Computed values

[DFT (PBE)] marcasite iron disulfide, +2% biaxial strain in the (001) plane: length of lattice vector a = 4.525 angstrom, unit-cell parameter b = 5.519 angstrom, c-axis length = 3.358 angstrom [experiment: FeS2 (Pnnm): a = 4.445, b = 5.425, c = 3.386 Å (diffraction, on the paper's own axes)]